Calculated properties

GeSiO₄ (#65), constrained to the TiSiO₄ lattice / RPBE / computed band gap: 2.2 eV
δ-tungsten mononitride (#187), under uniaxial strain of +1% in the [11̄00] direction, other dimensions fixed / r2SCAN / computed band gap: 0.0 eV
zinc cadmium telluride ZnCd₅Te₆ (#157), -1% isotropic strain within the (0001) plane / HSEsol / computed band gap: 1.4 eV
VGe2As, sheet, +0.5% biaxial strain in its plane / PBE / computed band gap: 0.0 eV
calcium palladium arsenide CaPd₂As₂ (#139), -4.5% equibiaxial strain in (001), other strain components zero / LDA / computed band gap: 0.0 eV [expt.: unstrained CaPd2As2 (I4/mmm): band gap 0 eV (a metal, no gap)]
B₄P₂AsSb (#8) / PBEsol / computed band gap: 0.5 eV
vanadium iron nickel silicide VFeNiSi (#119) / PW91 / computed band gap: 0.0 eV
hafnium tin sulfide HfSnS₄ (#12) / PBEsol / computed band gap: 0.0 eV
diamond cubic silicon / AM05 / computed band gap: 0.5 eV [expt.: band gap 1.1 eV (bulk)]
Al₅P₂As₃ (#160) / HSEsol / computed band gap: 1.9 eV
CsI (Fm-3m) / r2SCAN / computed band gap: 4.5 eV [expt.: CsI (Pm-3m): band gap 6.2 eV]
TiNb₃Ru₄ intermetallic (#65) / PBE / computed band gap: 0.0 eV
cadmium tin oxide CdSnO₂ (#129) / PBE+D3(BJ) / computed band gap: 1.0 eV
Au2Ge (Fd-3m) / PBEsol / computed band gap: 0.0 eV
HfGeZr₂O₈ (#1), +1.5% uniaxial strain parallel to [100] / HSE06@PBE / computed band gap: 5.7 eV
potassium lanthanum titanium oxide KLaTi₂O₆ (#38), +2% equibiaxial strain in (001), other strain components zero / PBEsol / computed band gap: 2.0 eV
wurtzite boron arsenide, +2% isotropic strain within the (0001) plane / GW (G₀W₀@PBE) / computed band gap: 1.6 eV [expt.: unstrained BAs (cubic, F-43m): band gap 1.81 eV]
silver palladium gallium antimonide Ag₃Pd₃GaSb (#160) / PBE / computed band gap: 0.0 eV
indium gallium sulfide InGaS₂ (#164), constrained to the InGaSe₂ lattice / PBE+D3(BJ) / computed band gap: 0.5 eV
Zn₄SbB₃O₁₀ (#8), +3% uniaxial strain parallel to [100] / HSE06@PBE / computed band gap: 3.4 eV
tungsten molybdenum oxide WMoO₆, 2D sheet / HSE06@PBE / computed band gap: 2.9 eV
zinc-blende indium phosphide, -1.5% uniaxial strain parallel to [110] / GW (G₀W₀@PBE) / computed band gap: 1.2 eV [expt.: unstrained InP (cubic (-43m), F-43m): band gap 1.35 eV]
cobalt titanium fluoride CoTiF₆ (#225) / HSE06 (remark: not the ground state; doubtful: the cell's symmetry or starting geometry may have kept it from a lower structure) / computed band gap: 0.0 eV
strontium ruthenium tin oxide Sr₂RuSnO₆ (#225) / LDA / computed band gap: 0.0 eV
HfGe₂SiO₈ (#35) / r2SCAN / computed band gap: 3.0 eV
CsCl-type thallium iodide (#221) / PBE / computed band gap: 1.8 eV [expt.: TlI (Cmcm): band gap 2.79 eV]
CuIn₂ intermetallic (#38), under an applied pressure of 1.5 GPa / PBE / computed band gap: 0.0 eV
tetragonal lead titanate (#99), under an applied pressure of 2.5 GPa / GW (G₀W₀@LDA) / computed band gap: 3.1 eV
WO₃ (tungsten trioxide) (#14) / HSE06 / computed band gap: 2.6 eV [expt.: WO3 (phase not stated): band gap 2.7 eV (indirect, approximate)]
barium strontium ruthenium oxide BaSrRu₂O₆ (#38), +1% uniaxial strain parallel to [001] / r2SCAN / computed band gap: 0.0 eV
MgS (magnesium sulfide) (#186), -2.4% isotropic strain within the (0001) plane / WC / computed band gap: 3.5 eV
TiSn3O6 (P4/mmm), on the lattice of TiPb3O6 / LDA / computed band gap: 1.2 eV